Simulation summary

Compound & Space group & System & Method & Remark & Result & measured \\
\hline
PbSn$_{4}$S$_{5}$ & I4/mmm & - & PET-OMAD-S (machine-learned potential) & - & lowest optical phonon at the zone centre (negative if imaginary) 12.43 cm⁻¹ & - \\
Bi5SbSe2Te7 & P3m1 & - & HSEsol & - & theoretical smallest direct gap 0.328 eV & - \\
AuAg$_{2}$Sb & P$\bar{6}$m2 & - & r2SCAN & doubtful & mean Fermi velocity 10.07 10⁵ m/s & - \\
Ni$_{3}$SnBi & P$\bar{6}$m2 & - & PBE & - & formation energy 0.02 eV per atom & - \\
Ti$_{3}$VSi$_{4}$ & Pmmm & under biaxial strain of -1.5% in the (010) plane & PBE & - & longest distance from V to its first shell of neighbours 2.839 Å; strain normal to the (010) plane 1.679 % & - \\
GaBN$_{2}$ & P3m1 & - & PBEsol & - & elastic constant C13 108.3 GPa; elastic constant C33 688.4 GPa; elastic constant C44 127.3 GPa; Poisson's ratio (Hill average) 0.263; Vickers hardness (empirical estimate) 20.90 GPa; longitudinal speed of sound in a polycrystal 9.038 km/s & - \\
Ag$_{3}$Sb & Pmmn & under biaxial strain of +1% in the (010) plane & PBE & - & density of states within about 0.2 eV of the Fermi level 0.248 states/eV per atom; energy relative to the unstrained cell 1.140 meV/atom; mean in-plane stress, positive in tension 0.942 GPa & - \\
ZrW$_{3}$O$_{8}$ & P$\bar{4}$m2 & - & PBE & doubtful & density of states within about 0.4 eV of the Fermi level 0.407 states/eV per atom & - \\
Zn$_{6}$Se$_{5}$Te & R3 & - & HSEsol & - & theoretical band gap 2.35 eV & - \\
NiAs-type SnCu & - & ε = +1% along [0001], all other strain components zero & LDA & - & lowest optical phonon at the zone centre (negative if imaginary) 123.0 cm⁻¹ & - \\
Cs2AgBiCl6 double perovskite & Fm-3m & -2.4% biaxial strain in the (111) plane & PBE & - & volume 32.1 Å³ per atom & unstrained Cs2AgBiCl6 (Fm-3m): volume = 31.43 Å³/atom (293 K, diffraction) \\
Cu$_{2}$GeTe$_{3}$ & Cc & - & rev-vdW-DF2 & - & density of states within about 0.4 eV of the Fermi level 0.249 states/eV per atom & - \\